Simulation summary

Compound	Symmetry	Case	Method	Volume [A^3/atom]	expt.
antiperovskite Ba3SnO	No. 221	under 6 GPa	PBEsol+D3(BJ)	27.3	Ba3SnO (Pm-3m) at ambient pressure: volume = 32.34 Å³/atom (diffraction)